First-principles data

BaCaZr$_2$O$_6$ [Pm, #6] by rigid-ion Morse (force field) => mean atomic volume 14 A^3/atom
Sr$_3$HfTiO$_7$ [I4mm, #107] by DFT-PBE => mean atomic volume 14 A^3/atom
zinc-blende AlAs [F-43m], -1% biaxial strain in the (111) plane by WC => mean atomic volume 23 A^3/atom; vs lab value: unstrained AlAs (F-43m): volume = 22.67 Å³/atom (diffraction)
Mg$_2$HgZnS$_4$ [Cm, #8] by MACE-MPA-0 (machine-learned potential) => mean atomic volume 22 A^3/atom
cubic perovskite lead titanate by DFT-r2SCAN => mean atomic volume 12 A^3/atom; vs lab value: PbTiO3 (P4mm): volume = 12.66 Å³/atom (90 K, diffraction)
AgCuSn$_2$ [P-3m1, #164] by DFT-PBE => mean atomic volume 22 A^3/atom
ZnGaS$_2$Cl [P2/m, #10], external pressure of 4.5 GPa by PET-OMAD-S (machine-learned potential) => mean atomic volume 18 A^3/atom
Co$_2$Ni$_2$SiGe$_3$ [Pm, #6] by PET-OMat-S (machine-learned potential) => mean atomic volume 13 A^3/atom
WP2 [I4/mmm] by DFT (LDA) => mean atomic volume 13 A^3/atom; vs lab value: WP2 (Cmc21): volume = 14.64 Å³/atom (diffraction)
In$_3$Sn [Cmmm, #65], -0.75% (010) biaxial strain by PET-OMAD-S (machine-learned potential) (remark: doubtful: it relaxed to a cell whose proportions differ from the given one's by over 8%) => mean atomic volume 26 A^3/atom
K$_3$SbFe$_2$O$_6$ [C2/m, #12] by PBE+U => mean atomic volume 14 A^3/atom
Au$_2$HgSnSe$_4$ [I-42m, #121] by DFT-PBEsol => mean atomic volume 27 A^3/atom
SiO2 [P213], -1.2% uniaxial strain along [110] by PET-OMat-S+D3(BJ) (machine-learned potential) => mean atomic volume 14 A^3/atom; vs lab value: unstrained SiO2 (P213): volume = 15.29 Å³/atom (diffraction)
RbAg2I3 [Cmcm] by SevenNet-0 (machine-learned potential) => mean atomic volume 42 A^3/atom
Sr$_2$HfZrO$_6$ [Fm-3m, #225] by DFT-PBEsol => mean atomic volume 14 A^3/atom
Si$_7$C$_3$ [R3m, #160], -1.5% (0001) biaxial strain by DFT-PBE => mean atomic volume 13 A^3/atom